Computed values

GaAl2PAs2 (I-4m2), (100) surface, 8.0 Å film
functional: rSCAN
theoretical band gap: 1.43 eV

wurtzite AlN (P63mc), (10-10) surface, 10.8 Å film
functional: r2SCAN+D3(BJ)
remark: doubtful: it includes the strain energy of another functional's geometry
surface energy: 2.65 J/m2

Al2AsBi (R3m)
functional: DFT-PBEsol
formation energy: -0.10 eV/atom

KBe2BO3F2 (R32)
functional: RPBE
theoretical widest gap near the Fermi level: 6.570 eV
theoretical gap between filled and empty levels: 6.570 eV
experiment: optical gap 9.7 eV (7 K, lowest)

tetragonal Hf2O8SnZr (I-42m, #121)
functional: DFT-PBEsol
static dielectric constant: 84.6

trigonal chromium triiodide (CrI3) (P3_112, #151), ultrathin sheet, 1 layer
functional: DFT (LDA)
magnetic moment: 0.75 μB/atom

rhombohedral Mg2SSe (R3m, #160), neutral O in an interstitial position, 32-atom cell, from the pure elements
functional: SCAN
remark: doubtful: it includes the strain energy of another functional's geometry
formation energy: -0.90 eV

Pt2Mo-type Ni2V (Immm, #71)
functional: revPBE
density of states within about 0.2 eV of the Fermi level: 0.849 states/eV per atom
mean Fermi velocity: 3.503 10⁵ m/s

rutile VO2 (P42/mnm), (100) surface, 9.1 Å film
functional: DFT-PBEsol
density of states within about 0.2 eV of the Fermi level: 0.415 states/eV per atom
spin polarisation near the Fermi level: 87.31 %
largest spin moment on one atom: 1.338 μB

rhombohedral FeNi (R-3m, #166), Pd substitutional on Ni, 1 in 16
functional: DFT-PBEsol
substitution energy: 0.23 eV

tetragonal aluminum tantalate (AlTaO4) (I-4m2, #119)
functional: DFT (LDA)
volume: 11.3 Å³/atom
experiment: AlTaO4 (C2/m): volume 11.73 Å³/atom (diffraction)

orthorhombic NbS8W3 (Pmm2, #25), neutral S vacancy (site 2 of 4), 24-atom cell, from the pure elements
functional: SevenNet-0 (machine-learned potential)
remark: doubtful: it includes the strain energy of another functional's geometry
formation energy: 2.39 eV

orthorhombic GePt2Si (Pmn2_1, #31), (100)-oriented surface, 5.4 Å film
functional: SevenNet-0 (machine-learned potential)
surface energy: 0.92 J/m2

trigonal magnesium germanium nitride (MgGeN2) (P3m1, #156)
functional: PBE+D3
theoretical smallest direct gap: 0.255 eV
experiment: MgGeN2 (Pna21): band gap 4.28 eV (film, optical transmittance)

cubic C8NbW7 (Fm-3m, #225)
functional: DFT-PBEsol
density: 14.81 g/cm³
mean distance to the nearest neighbour: 2.171 Å
lattice constant a: 8.715 Å
mean distance from Nb to its 6 nearest neighbours: 2.200 Å
mean distance from W to its 6 nearest neighbours: 2.176 Å

WMoSe2Te2 (P3m1)
functional: r2SCAN+rVV10
lattice constant a: 3.424 Å
lattice constant c: 13.70 Å

tetragonal MoTaW (I4mm, #107)
functional: DFT (LDA)
density of states within about 0.2 eV of the Fermi level: 0.386 states/eV per atom
mean Fermi velocity: 8.170 10⁵ m/s

orthorhombic Si2TiZr (Pmc2_1, #26)
functional: DFT (r2SCAN)
density of states within about 0.4 eV of the Fermi level: 0.355 states/eV per atom

hexagonal boron phosphide (BP) (P6_3/mmc, #194), ultrathin sheet, 3 layers
functional: hybrid DFT (HSE06)
electron affinity: 4.93 eV

monoclinic Al7AsInSb7 (Cm, #8)
functional: DFT-PBEsol
hole mass (harmonic mean over directions): 0.161 m_e
energy of mixing from In8Sb7As and Al8Sb7As in the Fmm2 structure: 2.246 meV/atom

PtPdSi (P-62m)
functional: PET-OMAD-S (machine-learned potential)
bulk modulus: 209 GPa

trigonal CdHgSSe (P3m1, #156), (11-20)-oriented surface, 8.4 Å film
functional: DFT-PBE
ionization potential: 5.66 eV

trigonal C5Ge (P3m1, #156), (11-20)-oriented surface, 6.9 Å film
functional: DFT (r2SCAN)
work function: 5.16 eV

monoclinic GeSi (Cm, #8), neutral Si self-interstitial, 36-atom cell
functional: DFT (r2SCAN)
theoretical widest gap near the Fermi level: 0.579 eV
theoretical gap between filled and empty levels: 0.000 eV
experiment: Si0.5Ge0.5 (alloy, amorphous): optical gap 1.45 eV (film, hydrogenated a-Si,Ge:H, about 50 at.% Ge, glow discharge, Tauc plot)